Computed values

compound & space group & system & theory & remark & result & experiment \\
\hline
Na2TaNbO6 & P4/mmm & - & GW (G0W0 from PBE) & - & theoretical smallest direct gap 3.119 eV & - \\
KLaZr2O6 & Pmm2 & - & MACE-MPA-0 (machine-learned potential) & without LO-TO splitting & highest-frequency Γ mode without LO–TO splitting 749 1/cm & - \\
NbP & P-6m2 & - & DFT-LDA & doubtful: it includes the strain energy of another functional's geometry & ΔE_f -1.1 eV per atom & - \\
VNbO4 & Cmmm, no. 65 & - & DFT (PBEsol) & - & net magnetic moment μ 0.3 μB/atom & - \\
FeNi2F9 & P-3m1 & - & PBE+U & - & average volume per atom 14 Å3/atom & - \\
lithium hexafluoromanganate(IV) & Cmmm, no. 65 & - & DFT (PBEsol) & - & average volume per atom 11 Å3/atom & Li2MnF6 (P-3m1): volume = 10.44 Å³/atom (diffraction) \\
Mn2RhGa & P4/mmm, no. 123 & - & WC & - & net magnetic moment μ 1.9 μB/atom & - \\
BaSrCoNiO5 & Pmmm, no. 47 & at 8 GPa & DFT (PBE) & - & net magnetic moment μ 0.5 μB/atom & - \\
RuCo & Cmmm, no. 65 & - & SevenNet-l3i5 (machine-learned potential) & doubtful: it relaxed to a cell whose proportions differ from the given one's by over 8% & frequency of the lowest Γ-point optical mode (negative values denote imaginary frequencies) -81.13 1/cm & - \\
SnPbSi6 & R3m, no. 160 & - & r2SCAN meta-GGA & - & average volume per atom 24 Å3/atom & - \\
GaCdInO4 & R3m, no. 160 & at 7.5 GPa & HSE06 hybrid DFT & - & theoretical band gap 2.4 eV & - \\
ordered W0.5Mo0.5Te2 & P-6m2, no. 187 & +1% biaxial strain in the (0001) plane & rev-vdW-DF2 & - & hole effective mass (harmonic mean over directions) 1.300 m₀; strain energy per atom 2.276 meV per atom; mean in-plane stress (negative in compression) 1.472 GPa & - \\